Calculated properties

We ran G0W0 with spin-orbit coupling on triclinic Si$_{15}$As$_{16}$P$_2$S$_{15}$ (P1) and found that its theoretical energy gap is 0.9 eV.

We ran r2SCAN+rVV10 on a neutral Cd vacancy in Cd3Zn7Cl16 (P-1) and found that its total magnetic moment change ΔM upon vacancy formation is 0.00 Bohr magnetons.

When rhombohedral calcium titanate (R3c) is calculated with r2SCAN, the B$_0$ is 150 GPa. As measured, CaTiO3 (Pnma) has a bulk modulus of 170 GPa (in situ X-ray diffraction equation of state).

When RbZr3Te2 (P4/nmm) is calculated with rev-vdW-DF2, the net spin moment is 0.0 μB per atom.

We ran r2SCAN on tetragonal PtCu$_2$Zn (P4/mmm) and found that its B$_0$ is 181 GPa.

We ran r2SCAN+rVV10 on orthorhombic BeHfTe (Cmcm) and found that its formation energy per atom is -0.7 eV per atom.

We ran r2SCAN on tetragonal Na$_5$Y$_4$Si$_4$O$_{17}$ (I$\bar{4}$) and found that its shear modulus G is 53 GPa and its tensile modulus is 138 GPa.

We ran r2SCAN on orthorhombic ThFeB$_4$ (Pbam) and found that its atomic volume is 11 Å³ per atom.

When the (1 1 $\bar{1}$) face of monoclinic Zn$_2$InNbN$_4$ (Pm) is calculated with r2SCAN+rVV10, the E$_{surf}$ is 1.4 J/m².

When the (110) surface of YRhTe (F-43m) is calculated with the study of a molecule's splitting in DFT (r2SCAN, on a path from the gas that only a learned potential relaxed) (remark: on (110)), the r2SCAN H$_2$(g) dissociative chemisorption barrier is 0 eV.

We ran HSE06 on Al2Mo3O12 (Pbcn) and found that its atomic volume is 15 Å³ per atom.

When Hf4P2N3 (R-3m) is calculated with r2SCAN, the atomic volume is 14 Å³ per atom.

When PbMo6O12 (I4/m) is calculated with HSE06, the formation energy per atom is -1.8 eV per atom.

We ran r2SCAN on tetragonal LuRu$_2$P$_2$ (I4/mmm) and found that its B$_0$ is 190 GPa.

We ran r2SCAN on rhombohedral Mg$_3$Hf$_5$O$_{13}$ (R$\bar{3}$) and found that its atomic volume is 12 Å³ per atom.

When GeSb7Te4 (P-3m1) is calculated with r2SCAN+rVV10, the atomic volume is 29 Å³ per atom.